Calculated properties

Calculations on AgCaCrF6 (P-31c) with r2SCAN+U yield an atomic volume of 14.0 Å^3/atom. In experiments on LiFeO2 (alloy, Fm-3m), the formation enthalpy is -1.945 eV/atom (solution calorimetry). With PBE, we obtain for lithium iron(III) oxide (P-4m2) an E_f of -1.65 eV atom⁻¹. With a test of r2SCAN+U's magnetic order (no splitting calculated), we obtain for CaCrO(AsO4) (C2/c) a HSE06 mean altermagnetic band splitting of 0.000 eV. With r2SCAN+rVV10 fit to orders, Monte Carlo, we obtain for TlCoBr3 (R-3c) a Néel temperature from energy mapping of 326 K.